formula & case & theory & shear modulus (Hill average) [GPa] & Young's modulus (Hill average) [GPa] & elastic constant C11 [GPa] & elastic constant C12 [GPa] & elastic constant C44 [GPa] & Poisson's ratio (Hill average) & experiment \\
\hline
platinum & under 2.5 GPa pressure & PET-OMAD-S (machine-learned potential) & 43.00 & 122.7 & 313.6 & 261.2 & 59.95 & 0.427 & Pt (Fm-3m) at ambient pressure: Young's modulus = 168 GPa (293 K), C12 = 250.7 GPa (single crystal, 300 K), C44 = 73.4 GPa (single crystal, 300 K, inelastic X-ray scattering), Poisson's ratio = 0.377; Pt (fcc, Fm-3m) at ambient pressure: shear modulus = 61 GPa, C11 = 347 GPa \\